formula; space group; system; theory; remark; result; experiment
RbLi2H3; I4/mmm; -; DFT-PBEsol; -; highest phonon frequency at q = 0 for the cell used in the calculation 996.9 1/cm; -
tetragonal Mo₄N₃; No. 139; at the lattice parameters of Nb₄N₃; PET-OMat-S (machine-learned potential); without LO-TO splitting; highest-frequency Γ mode without LO–TO splitting 506 1/cm; -
Cu4Si; I4/m; -; DFT-HSE06; -; calculated E_gap 0.00 eV; -
Pt2SSe; P-4m2; -2% uniaxial strain along [110]; PET-OMAD-S (machine-learned potential); -; frequency of the lowest Γ-point optical mode (negative values denote imaginary frequencies) 94.58 1/cm; -
orthorhombic NbMo₂C₂N; No. 38; -; DFT-r2SCAN; -; Debye temperature (elastic) 793.7 K; -
rhombohedral NaCa₂InCl₆; No. 146; -; HLE17; doubtful; directional harmonic mean hole mass ⟨1/mh*⟩⁻¹ 4.584 m_e; -
orthorhombic MgTiO₃; No. 63; -; r2SCAN+D3(BJ); -; enthalpy of formation -3.16 eV/atom; MgTiO3 (R-3): formation enthalpy = -1570 kJ/mol (298 K, Kubaschewski's thermochemical tables)
rhombohedral ordered In₀.₆Ga₀.₄As₀.₂Sb₀.₈; No. 160; -; PET-MAD-S 1.6 (machine-learned potential); -; "frequency of the lowest Γ-point optical mode (negative values denote imaginary frequencies) 28.10 1/cm; average lattice thermal conductivity at room temperature 10.66 W m-1 K-1; lattice thermal conductivity perpendicular to the c axis at room temperature 11.91 W m-1 K-1; κl,avg (300 K, no isotope scattering) 10.73 W m-1 K-1"; -
awaruite (Ni₃Fe); -; -; DFT-r2SCAN; -; magnetic moment 1.33 μB/atom; saturation moment per atom = 1.2 μB (Cu3Au type, ordered, approximate)
orthorhombic ordered Ba₀.₅Sr₀.₂₅Ca₀.₂₅Te; No. 65; -; PBEsol+D3(BJ)-ATM; -; enthalpy of formation -1.71 eV/atom; -
cubic Zr₂NiAg; No. 225; -; PET-OMat-S (machine-learned potential); without LO-TO splitting; highest-frequency Γ mode without LO–TO splitting 173 1/cm; -
hexagonal Mg₃AlB₈; No. 191; -; MACE-MPA-0 (machine-learned potential); -; bulk elastic modulus 185 GPa; -